DFT results

r2SCAN gives SnWO₄ (#52) a volume of 13.8 Å³ per atom. In the lab, it shows a volume of 13.65 Å³/atom (diffraction). r2SCAN gives HoFeO3 (Pnma) a volume of 11.1 Å³ per atom. When it is measured, the volume is 11.22 Å³/atom (diffraction). r²SCAN+U gives Ba2Ti5O9 (Pmm2) a volume of 12.4 Å³ per atom. r²SCAN+rVV10 gives Ba₂CaB₆O₁₂ (#148) a volume of 12.2 Å³ per atom. Experimentally, it has a volume of 12.48 Å³/atom (diffraction).